Simulation summary

formula & symmetry & system & method & remark & calculated band gap [eV] & experimental value \\
\hline
AgRhS2 & R3m, rhombohedral & - & SOGGA & - & 0.43 & - \\
CNTiV & R3m, rhombohedral & - & HSE06 & - & 0.00 & - \\
CMgN2 & R-3m, rhombohedral & [11-20]–[1-100] shear strain: +1.5% & HSE06 & - & 5.13 & - \\
BLiO2 & Cc, monoclinic & - & HSE06 & - & 7.04 & BLiO2 (P21/c): optical gap 7.56 eV (vacuum-UV transmission cutoff) \\
BaOSZn & Cmcm, orthorhombic & - & EV93 & - & 2.77 & band gap 3.9 eV (powder, diffuse reflectance) \\
Cd3ZnTe4 & R3m & - & HSE06 & - & 1.54 & - \\
GaN2SiTa4 & P-6m2, hexagonal & - & HSE06 & - & 0.00 & - \\
gamma′-GaSe & - & - & HSE06+D3(BJ) & - & 1.69 & GaSe (hexagonal layered): band gap 2.03 eV (direct) \\
Sb4AlNAs4 & I-4 & +0.5% uniaxial strain along [110] & rSCAN & - & 0.00 & - \\
BiS4Sb3Te2 & Cm, monoclinic & uniaxially strained by +1% along [010] & HISS & - & 1.06 & - \\
delafossite AgAlO2 & R-3m & -2.25% uniaxial strain along [1-100] & SOGGA11-X & - & 4.89 & unstrained AgAlO2 (R-3m): optical gap 3.6 eV (powder, diffuse reflectance) \\
ReTi2V9 & Cmmm, orthorhombic & +3% equibiaxial strain in (010) & rMS-RPBEl & - & 0.00 & - \\
MgAgInGa & Cm & - & HSE06 & - & 0.00 & - \\
CsI6K2Tl3 & Cm, monoclinic & - & HSE06 & - & 3.62 & - \\
CdF6RbY & P312, trigonal & - & r2SCANh & - & 6.86 & - \\
B2Cu2S3Se & C2, monoclinic & - & r2SCAN & - & 1.80 & - \\
SeSn & P3m1, trigonal & -1.2% equibiaxial strain in (0001) & rVV10 & doubtful: it relaxed to a cell whose proportions differ from the given one's by over 8% & 0.00 & unstrained SeSn (Pnma): band gap 0.85 eV (300 K, infrared absorption edge) \\
rock-salt BaO & Fm-3m & -1.2% biaxial strain in the (001) plane & DSH & - & 4.61 & unstrained BaO (NaCl structure, Fm-3m): band gap 3.98 eV (2 K, direct, at X) \\
gamma-N5P3 & - & pressure: 8 GPa & PBE0-1/3 & - & 5.76 & N5P3 (amorphous): optical gap 5.1 eV (film, approximate value) \\
AlBN2 & Pc, monoclinic & uniaxially strained by +1.5% along [001] & evGW@r2SCAN & - & 4.56 & - \\
NaMg2AlS4 & I-42m & +1.2% biaxial strain in the (100) plane & DSH & - & 5.43 & - \\
B2Al4P5As & P3m1 & +1.5% biaxial strain in the (0001) plane, other dimensions held & r2SCANh & - & 1.46 & - \\
BaGeIr & P4/nmm, tetragonal & - & HSE06 & - & 0.00 & - \\
O6Sb2SnSr & R3, rhombohedral & - & GW (G0W0@r2SCAN) & - & 4.59 & - \\